Zn5S3SeTe (Imm2), -1.5% biaxial strain in the (001) plane, other dimensions held by WC → calculated minimum vertical band gap 1.390 eV
orthorhombic Mg$_2$EuPd$_3$In (Pmmn, orthorhombic) by PBE+U → atomic volume 21.3 Å3/atom
cubic nickel selenide (NiSe) (Fm-3m, cubic), at 3 GPa by SevenNet-0 (machine-learned potential) → atomic volume 15.0 Å3/atom; vs lab value: NiSe (P63/mmc) at ambient pressure: volume 15.55 Å³/atom (diffraction)
hexagonal ScMn$_6$Sn$_4$Ge$_2$ (P6/mmm, hexagonal) by optB86b-vdW → density of states within about 0.4 eV of the Fermi energy 0.595 states/eV per atom, spin polarization near E$_F$ -8.75 %, largest local spin magnetic moment μ$_{spin}$ 2.153 μ_B
hexagonal NbMoCo$_6$ (P-6m2, hexagonal) by DFT (PBE) → ΔH$_f$ -0.13 eV atom⁻¹
hexagonal zinc tin nitride (ZnSnN$_2$) (P-6m2, hexagonal), on the lattice of ZnGeN2 by r2SCAN meta-GGA → density of states within about 0.2 eV of the Fermi energy 0.204 states/eV per atom
orthorhombic Fe$_3$Co$_4$Pd$_5$ (Pmmm, orthorhombic) by optB86b-vdW → net spin moment 1.46 μ_B/atom
monoclinic ordered MoS$_{0.25}$Se$_{1.75}$ (Pm, monoclinic), +1.5% biaxial strain in the (001) plane by rev-vdW-DF2 → atomic volume 20.6 Å3/atom
manganese tungstate (Cmmm), (001)-layered antiferromagnetic order by DFT (PBEsol) → density of states within about 0.4 eV of the Fermi energy 0.404 states/eV per atom, largest local spin magnetic moment μ$_{spin}$ 3.628 μ_B, E − E$_{FM}$ (FM-initialized reference) -11.88 meV per Mn atom; vs lab value: MnWO4 (wolframite, monoclinic P2/c): ordered moment 4.5 μB (for Mn, 9 K, neutron diffraction)
orthorhombic TbReFe$_{11}$ (Imm2, orthorhombic) by DFT (PBE) → atomic volume 12.9 Å3/atom
hexagonal NbSiC$_2$ (P6$_3$mc, hexagonal) by DFT (PBE) → mass density 4.837 g/cm^3, average nearest-neighbor distance 1.967 Å, lattice constant a 3.224 Å, unit-cell edge length c 11.06 Å, mean Nb-site bond distance (CN = 4) 2.090 Å
Cd2SnSe2Te (Imm2) by DFT (PBE) (remark: doubtful: it includes the strain energy of another functional's geometry) → ΔH$_f$ -0.38 eV atom⁻¹
trigonal AlBNP (P3m1, trigonal), +1% biaxial strain in the (0001) plane by HSE06@PBE → calculated minimum vertical band gap 2.080 eV
monoclinic ordered In$_{0.25}$Ga$_{0.5}$Al$_{0.25}$P (Pm, monoclinic), -2% uniaxial strain along [001] by DFT (PBE) → distance from Ga to its farthest first-shell neighbor 2.413 Å, ⟨ε$_⊥$⟩ 0.476 %
trigonal Zn$_2$SnSe$_2$Te (P3m1, trigonal), at 1.5 GPa by r2SCAN meta-GGA → calculated minimum vertical band gap 0.828 eV
tetragonal ordered LiCl$_{0.8}$Br$_{0.2}$ (I4/mmm, tetragonal) by PET-OMat-S (machine-learned potential) → softest optical mode frequency at q = 0 (negative if unstable) 64.82 cm^-1
Hg2SeTe (P3m1) by DFT-LDA → atomic volume 31.0 Å3/atom
Sr6CN2Te (P4/mmm) by DFT (PBE) (remark: doubtful: the gap is so narrow that the bands may be crossed or inverted) → calculated band-gap energy 0.14 eV
TiPtTe4 (P2/m) by DFT-LDA → net spin moment 0.00 μ_B/atom
monoclinic ordered In$_{0.75}$Ga$_{0.25}$As$_{0.5}$Sb$_{0.5}$ (Cm, monoclinic), -1.2% biaxial strain in the (010) plane by r2SCAN meta-GGA → atomic volume 29.8 Å3/atom
tetragonal ruthenium dioxide (RuO$_2$) (P4$_2$/mnm, tetragonal), at 3 GPa by WC → atomic volume 10.3 Å3/atom; vs lab value: RuO2 (P42/mnm) at ambient pressure: volume 10.45 Å³/atom (diffraction)
3R-MoSe2 (R3m), -0.5% biaxial strain in the (0001) plane by rev-vdW-DF2 → atomic volume 20.3 Å3/atom
monoclinic Ti$_3$PtSi$_4$ (Pm, monoclinic), -4.5% uniaxial strain along [001] by DFT (PBE) → density of states within about 0.2 eV of the Fermi energy 0.642 states/eV per atom
orthorhombic InGa$_3$As$_3$Bi (Amm2, orthorhombic) by HSE06 hybrid DFT (remark: doubtful: the step to a band edge, which was taken from another method's bands, may not hold here) → calculated band-gap energy 0.00 eV